W2Re2N in R-3m; a learned potential, on a structure that the potential relaxed and DFT didn't; MLIP-relaxed volume (no DFT relaxation) 13.07 Å^3/atom; formation energy from a machine-learning potential on its own relaxed structure without DFT relaxation -0.064 eV atom⁻¹; ΔE_MLIP vs. competing phases (MLIP-relaxed, not DFT-relaxed) 71 meV/atom
Sc2HfAu3 in Pmma, No. 51; a learned potential, on a structure that the potential relaxed and DFT didn't; MLIP-relaxed volume (no DFT relaxation) 18.88 Å^3/atom; formation energy from a machine-learning potential on its own relaxed structure without DFT relaxation -0.701 eV atom⁻¹; ΔE_MLIP vs. competing phases (MLIP-relaxed, not DFT-relaxed) 35 meV/atom
KTaTe3 in Pnma, No. 62; a learned potential, on a structure that the potential relaxed and DFT didn't; MLIP-relaxed volume (no DFT relaxation) 31.17 Å^3/atom; formation energy from a machine-learning potential on its own relaxed structure without DFT relaxation -0.632 eV atom⁻¹; ΔE_MLIP vs. competing phases (MLIP-relaxed, not DFT-relaxed) 51 meV/atom; vs experiment: KTaTe3 (P21/c): volume = 33.06 Å³/atom (293 K, diffraction)
PtSbTe3 in R3m, No. 160; a learned potential, on a structure that the potential relaxed and DFT didn't; MLIP-relaxed volume (no DFT relaxation) 26.47 Å^3/atom; formation energy from a machine-learning potential on its own relaxed structure without DFT relaxation -0.191 eV atom⁻¹; ΔE_MLIP vs. competing phases (MLIP-relaxed, not DFT-relaxed) 118 meV/atom
Ba6Ga2N6H2ClF in P-1; a learned potential, on a structure that the potential relaxed and DFT didn't; MLIP-relaxed volume (no DFT relaxation) 18.98 Å^3/atom; formation energy from a machine-learning potential on its own relaxed structure without DFT relaxation -1.096 eV atom⁻¹; ΔE_MLIP vs. competing phases (MLIP-relaxed, not DFT-relaxed) 92 meV/atom
BaHg3Te4 in I-42m, No. 121; a learned potential, on a structure that the potential relaxed and DFT didn't; MLIP-relaxed volume (no DFT relaxation) 32.85 Å^3/atom; formation energy from a machine-learning potential on its own relaxed structure without DFT relaxation -0.566 eV atom⁻¹; ΔE_MLIP vs. competing phases (MLIP-relaxed, not DFT-relaxed) 105 meV/atom
LiB5N4 in Cmmm, No. 65; a learned potential, on a structure that the potential relaxed and DFT didn't; MLIP-relaxed volume (no DFT relaxation) 9.20 Å^3/atom; formation energy from a machine-learning potential on its own relaxed structure without DFT relaxation -0.940 eV atom⁻¹; ΔE_MLIP vs. competing phases (MLIP-relaxed, not DFT-relaxed) 170 meV/atom
Na4Au2O in P4/nmm, No. 129; a learned potential, on a structure that the potential relaxed and DFT didn't; MLIP-relaxed volume (no DFT relaxation) 16.79 Å^3/atom; formation energy from a machine-learning potential on its own relaxed structure without DFT relaxation -0.638 eV atom⁻¹; ΔE_MLIP vs. competing phases (MLIP-relaxed, not DFT-relaxed) 96 meV/atom
bismuth stannate (Bi2Sn2O7) in Fd-3m, No. 227; a learned potential, on a structure that the potential relaxed and DFT didn't; MLIP-relaxed volume (no DFT relaxation) 13.35 Å^3/atom; formation energy from a machine-learning potential on its own relaxed structure without DFT relaxation -1.620 eV atom⁻¹; ΔE_MLIP vs. competing phases (MLIP-relaxed, not DFT-relaxed) 27 meV/atom
Li2PdAg2 in P63/mmc, No. 194; a learned potential, on a structure that the potential relaxed and DFT didn't; MLIP-relaxed volume (no DFT relaxation) 15.07 Å^3/atom; formation energy from a machine-learning potential on its own relaxed structure without DFT relaxation -0.195 eV atom⁻¹; ΔE_MLIP vs. competing phases (MLIP-relaxed, not DFT-relaxed) 43 meV/atom
Ta4V2C in Fd-3m; a learned potential, on a structure that the potential relaxed and DFT didn't; MLIP-relaxed volume (no DFT relaxation) 14.85 Å^3/atom; formation energy from a machine-learning potential on its own relaxed structure without DFT relaxation -0.309 eV atom⁻¹; ΔE_MLIP vs. competing phases (MLIP-relaxed, not DFT-relaxed) 43 meV/atom
ZnSn2Cl6 in C2/c; a learned potential, on a structure that the potential relaxed and DFT didn't; MLIP-relaxed volume (no DFT relaxation) 26.66 Å^3/atom; formation energy from a machine-learning potential on its own relaxed structure without DFT relaxation -1.242 eV atom⁻¹; ΔE_MLIP vs. competing phases (MLIP-relaxed, not DFT-relaxed) 15 meV/atom